Calculated properties

ZrP2 (Pnma), (010) surface, 7.0 Å film by GGA-PBEsol => mean nearest-neighbor separation 2.434 angstrom, slab thickness d between the centres of the outermost atoms 5.492 angstrom, minimum distance between any two atoms 2.270 angstrom
Al2NP (R3m), (11-20) surface, 3.4 Å film by HSE => EA 2.9 eV
LaSbTe (Cmme), Pb substituting for Sb, under +0.8% of biaxial strain in the (110) plane (on the ordered crystal's own axes), 1 in 8 by GGA-PBE => ΔE<sub>sub</sub> 0.7 eV
Cd<sub>2</sub>STe (P3m1), point defect Mn<sub>Cd</sub> (next to 3 S and 1 Te), under +3% of biaxial strain in the (0001) plane (on the ordered crystal's own axes), 1 in 18 by r²SCAN (remark: doubtful: it includes the strain energy of another functional's geometry) => ΔE<sub>sub</sub> -0.2 eV
Si (C2/m), (110) surface, 6.5 Å film, hydrogen-capped by HSE06@PBE => theoretical E<sub>g</sub>^dir 3.070 eV; vs lab value: bulk Si (phase not stated): smallest direct gap = 3.4 eV (4.2 K, at the Γ point)
MoW<sub>3</sub>SeS<sub>5</sub>Te<sub>2</sub> (Pm) by PW91 (remark: doubtful: it includes the strain energy of another functional's geometry) => ΔE<sub>mix</sub> vs. Pm W<sub>3</sub>MoS<sub>6</sub>Te<sub>2</sub> and Pm W<sub>3</sub>MoSe<sub>6</sub>Te<sub>2</sub> 0.036 meV per atom
AlGa<sub>4</sub>Sb<sub>5</sub> (Imm2) by MACE-MPA-0 (machine-learned potential) => V/N 30 Å³/atom
(0 0 1)-oriented β-iron tetraphosphide surface, 8.2 Å film by GGA-PBEsol (remark: doubtful) => surface energy γ 1.1 J/m²
CaMoO<sub>4</sub> (calcium molybdate), thin film exposing the (001) face, about 8 Å thick, with S for the outermost O by HSE06@PBE => theoretical E<sub>g</sub>^dir 2.903 eV
wurtzite cadmium telluride (P6<sub>3</sub>mc), neutral point defect v<sub>Cd</sub>, 36-atom cell, Te-rich by PBE+D3(BJ) (remark: doubtful: it includes the strain energy of another functional's geometry) => formation energy 1.6 eV
PbIn, thin film exposing the (010) face, about 10 Å thick ({110} on the underlying cubic axes), with Tl for the outermost In by GGA-PBEsol => work function 3.8 eV
SnZrSi<sub>2</sub>O<sub>8</sub> (Immm) by GGA-PBE => average high-frequency dielectric constant 4.379
MgZn3O4 (Pm) by GGA-PBEsol => lattice parameter along the a axis 5.194 angstrom, b-axis length 3.255 angstrom, unit-cell parameter c 5.609 angstrom, crystal density 4.980 g/cm3, mean nearest-neighbor separation 1.971 angstrom, average bond length from Mg to its 4 closest atoms 1.968 angstrom
WMoTe<sub>4</sub>, isolated sheet by r²SCAN => theoretical E<sub>g</sub> 0.0 eV
Ge<sub>2</sub>SSe (P2<sub>1</sub>/m), isolated sheet, 4 layers by optB86b-vdW => E<sub>vac</sub> − E<sub>VBM</sub> 5.0 eV; vs lab value: Ge2SSe (alloy, Pnma): ionisation energy = 5.6 eV (XPS)
(1 0 0)-oriented SrBaSi<sub>4</sub> surface (I-4m2), 9.0 Å film by GGA-PBEsol => mean nearest-neighbor separation 2.617 angstrom, slab thickness d between the centres of the outermost atoms 7.080 angstrom, minimum distance between any two atoms 2.321 angstrom